DFT results

ordered W0.5Mo0.5PO4 (space group Cm, #8) by r2SCAN linear response -> Curie-Weiss temperature from linear response -899 K
Ca1 Fe1 Si1 (space group P4/nmm, #129), transition: Néel by r2SCAN linear response -> Curie-Weiss temperature from linear response -668 K, magnon band width W_mag (linear-response method) 333 meV, spin-wave velocity vsw from linear-response theory 103.6 km s⁻¹
Co4 Fe2 Mn1 Ti1 (space group I4/mmm, #139), transition: Curie by PBE linear response -> Curie-Weiss temperature from linear response 1171 K, magnon band width W_mag (linear-response method) 1068 meV, linear-response spin-wave stiffness constant 433 meV Å²
Ba3 O9 Tc2 Ti1 (space group P63/mmc, #194) by r2SCAN linear response -> Curie-Weiss temperature from linear response -761 K
Ni3 O6 Os1 (space group R3, #146), transition: Curie by r2SCAN linear response -> Curie-Weiss temperature from linear response -397 K, magnon band width W_mag (linear-response method) 302 meV
Cs2 Cu3 F12 Sn1 (space group R-3m, #166), transition: Curie by PBE+U linear response -> Curie-Weiss temperature from linear response -166 K
alpha-bismuth ferrite, transition: Néel by r2SCAN linear response -> Curie-Weiss temperature from linear response -897 K, magnon band width W_mag (linear-response method) 105 meV, spin-wave velocity vsw from linear-response theory 37.1 km s⁻¹ [experiment: highest magnon energy 72.5 meV (at 5 K, by inelastic neutron scattering, on co-aligned single crystals)]
Mn2 S1 Se2 (space group C2/m, #12), transition: Curie by PBE linear response -> Curie-Weiss temperature from linear response 337 K
Tl4Cu2Fe4O9 (space group P-1), transition: Néel by r2SCAN linear response -> Curie-Weiss temperature from linear response -1310 K, magnon band width W_mag (linear-response method) 183 meV, spin-wave velocity vsw from linear-response theory 44.6 km s⁻¹
As2 Ca1 Co2 (space group I4/mmm, #139), transition: Curie by PBE linear response -> Curie-Weiss temperature from linear response 275 K, magnon band width W_mag (linear-response method) 353 meV, linear-response spin-wave stiffness constant 386 meV Å²
Ba2 Cr1 O6 Ru1 (space group P63mc, #186), transition: Curie by r2SCAN linear response -> Curie-Weiss temperature from linear response -990 K, magnon band width W_mag (linear-response method) 216 meV
Fe4 Mn3 Ni1 O12 (space group R32, #155) by r2SCAN linear response -> Curie-Weiss temperature from linear response -852 K